Computed values

Calculations on the (010) face of titanium iridium oxide TiIrO<sub>4</sub> (space group No. 65) (9.7 Å thick) with r²SCAN yield a density of electronic states g(E) within roughly 0.2 eV on either side of the Fermi level of 0.456 states/eV per atom.
Calculations on a neutral indium-site vacancy (site 1 of 2) in indium gallium aluminum nitride In<sub>2</sub>GaAlN<sub>4</sub> (space group No. 82) (+1.5% biaxial strain in the (001) plane, 32-atom supercell) with PBE+D3 yield a net spin magnetic moment per cell of 1 μB and a highest spin moment of any atom of 0.090 μB.
Calculations on Zn<sub>3</sub>CdS<sub>2</sub>SeTe (space group No. 8) with r²SCAN yield a mass density of 5.026 g/cm³, an average nearest-neighbor distance of 2.427 Å, a unit-cell parameter a of 13.39 Å, a b-axis lattice constant of 8.122 Å, a c of 9.706 Å and a β angle of the conventional unit cell of 133.5 °.
With LDA, we obtain for a free-standing 2D crystal of α-GeSe (1L nanosheet) a calculated E<sub>gap</sub> of 1.07 eV. In experiments on GeSe (Pnma), the band gap is 1.26 eV (nanostructure, 4 layers, diffuse reflectance).